Calculated properties

| Compound | Symmetry | System | Functional | Remark | Result | experiment |
|---|---|---|---|---|---|---|
| RbHSeO4 | P1 | neutral H vacancy (site 2 of 3), 42-atom cell | HSE | - | mean radial shift ⟨Δr⟩ of the defect's first neighbours (negative if inward) -0.016 angstrom; max. displacement of host atoms 0.201 angstrom | - |
| La4Pt | I4/m | - | GGA-PBEsol | - | DOS near EF (about ±0.4 eV) 1.270 states/eV per atom | - |
| PtNiAl3 | P3m1, trigonal | - | GGA-PBEsol | without LO-TO splitting | highest optical phonon frequency at Γ 386 1/cm | - |
| Sr2CaNbO6 | P21/c, monoclinic | neutral Sr antisite on the Ca site, 40-atom host supercell, chemical potentials taken from the elemental phases | r²SCAN | - | energy of formation 0.79 eV | - |
| AuAgF6 | P312, trigonal | neutral interstitial Ag, 24-atom host supercell, chemical potentials taken from the elemental phases | GGA-PBEsol | - | energy of formation -0.32 eV | - |
| MgZnO2 | Pmc21, orthorhombic | (010) facet, slab thickness = 11.2 Å | WC | - | valence band maximum below the vacuum level 5.03 eV | - |
| ZrSi2 | Cmcm, orthorhombic | - | r²SCAN | - | average volume per atom 16.8 A^3/atom | volume 16.71 Å³/atom (diffraction) |
| Zr | Fm-3m, cubic | (110) facet, slab thickness = 4.7 Å | HISS | - | calculated energy band gap 0.00 eV | bulk Zr (P63/mmc): band gap 0 eV (a metal, no gap) |
| Ba3LaO4 | C2/m | - | r²SCAN | - | lattice constant a 12.76 angstrom; b-axis lattice constant 3.808 angstrom; cell length c 6.682 angstrom | - |
| Co3PdNi2 | P-6m2, hexagonal | (11-20) facet, slab thickness = 5.1 Å | HSE | - | calculated energy band gap 0.00 eV | - |
| La3In3Ga | P-1, triclinic | neutral La vacancy defect (8-fold site), 28-atom host supercell, chemical potentials taken from the elemental phases | r2SCAN+SOC | doubtful: it includes the strain energy of another functional's geometry | energy of formation 2.91 eV | - |
| AuIn2SnBi | P3m1 | (11-20) surface, 6.8 Å film | r²SCAN | - | DOS near EF (about ±0.2 eV) 0.377 states/eV per atom | - |
| LiZn2GaSe4 | I-42m, tetragonal | neutral Se vacancy defect, 40-atom host supercell, chemical potentials taken from the elemental phases | PET-OMat-S (machine-learned potential) | - | energy of formation 2.84 eV | - |
| BaCaCu2Si2 | P-3m1, trigonal | - | MS-B86bl | doubtful | DOS near EF (about ±0.4 eV) 0.532 states/eV per atom | - |
| IrAlF6 | R-3, rhombohedral | - | r²SCAN | - | formation energy from the elements -2.66 eV atom⁻¹ | - |
| Ga2Al3N2P3 | P1, triclinic | neutral Ga vacancy defect (next to 3 N and 1 P), calculated in a cell of 30 atoms | r²SCAN | - | mean radial shift ⟨Δr⟩ of the defect's first neighbours (negative if inward) 0.223 angstrom; max. displacement of host atoms 0.415 angstrom | - |
| YScZnIn | F-43m, cubic | (110) facet, slab thickness = 5.0 Å | LDA | - | vacuum work function 3.65 eV | - |
| AgAlS2 | P3m1, trigonal | Hf-on-Ag substitution, substituted fraction x = 1/9 | TASK | - | calculated largest gap near EF 1.427 eV; calculated energy gap between occupied and unoccupied states 0.000 eV | undoped AgAlS2 (I-42d): band gap 3.13 eV (single crystal, room-temperature gap) |
| Li8N2Te | I41md, tetragonal | As-on-N substitution, substituted fraction x = 1/8 | r2SCAN+rVV10 | - | substitution energy E_sub -0.07 eV | - |
| ErIr2Si2 | I4/mmm, tetragonal | - | HSE | - | spin polarisation near the Fermi level 1.17 %; max. atomic spin moment ms 3.005 Bohr magnetons | ordered moment 8.76 μB (for Er, neutron diffraction and Mössbauer study) |
| YBiV2O8 | I-4m2, tetragonal | - | PET-OMat-S+D3(BJ) (machine-learned potential) | - | θD from the mean sound velocity 395.2 K | - |
| Zr2Zn3Al3 | Pmmm, orthorhombic | - | GGA-PBEsol | - | DOS near EF (about ±0.4 eV) 0.290 states/eV per atom | - |
| BaFeAl3 | Pm-3m, cubic | neutral Al antisite on the Fe site, 35-atom host supercell, chemical potentials taken from the elemental phases | HSE | doubtful: it includes the strain energy of another functional's geometry | energy of formation 1.17 eV | - |
| Nb5Te4 | I4/m, tetragonal | Zn-on-Nb substitution (12-fold site), substituted fraction x = 1/25 | PET-MAD-S 1.6 (machine-learned potential) | - | substitution energy E_sub 0.77 eV | - |
| β-Ge3N4 | - | Li-on-Ge substitution, substituted fraction x = 1/18 | GGA-PBEsol | - | calculated largest gap near EF 1.677 eV; calculated energy gap between occupied and unoccupied states 0.000 eV | - |
| Co7Ni5 | Pmm2 | neutral Co vacancy (site 1 of 5), 36-atom cell | HISS | doubtful: the cells may be in different spin or electronic states, so their differences needn't come from the stated change | DOS near EF (about ±0.4 eV) 0.210 states/eV per atom; spin polarisation near the Fermi level -1.61 %; total spin moment per cell 50.83 Bohr magnetons; max. atomic spin moment ms 2.187 Bohr magnetons | - |
| Fe2Co3Ni2 | R3m, rhombohedral | (11-20) facet, slab thickness = 3.7 Å | optPBE-vdW | - | total magnetic moment per atom 1.76 μB/atom | - |
| LaPdGaAl2 | - | slab model of the (100) surface, approximately 9 Å in thickness, {100}-oriented with respect to the parent tetragonal axes | GGA-PBEsol | - | DOS near EF (about ±0.2 eV) 0.674 states/eV per atom | - |
| Sn2Te3 | R-3m | P substituting for Te (3-fold site), 1 in 21 | optB88-vdW | doubtful | DOS near EF (about ±0.4 eV) 0.472 states/eV per atom | - |
| Fe5Si3 | P63/mcm | - | vdW-DF2 | - | DOS near EF (about ±0.4 eV) 0.862 states/eV per atom; spin polarisation near the Fermi level -48.24 %; max. atomic spin moment ms 1.842 Bohr magnetons | ordered moment 1.55 μB (D8_8 (Mn5Si3 type), for Fe, 0 K, 6g site) |
| Ba2La2CoTe2O12 | R-3, rhombohedral | neutral La vacancy defect, calculated in a cell of 38 atoms | r²SCAN | - | mean radial shift ⟨Δr⟩ of the defect's first neighbours (negative if inward) 0.161 angstrom; max. displacement of host atoms 0.262 angstrom | - |
| Y3ZnGa2 | P4/mmm, tetragonal | - | SevenNet-l3i5 (machine-learned potential) | - | Hill-averaged shear modulus GH 17.82 GPa; polycrystalline Young's modulus (Hill) 48.91 GPa; C11 77.54 GPa; C12 56.88 GPa; C13 56.50 GPa; C33 78.93 GPa | - |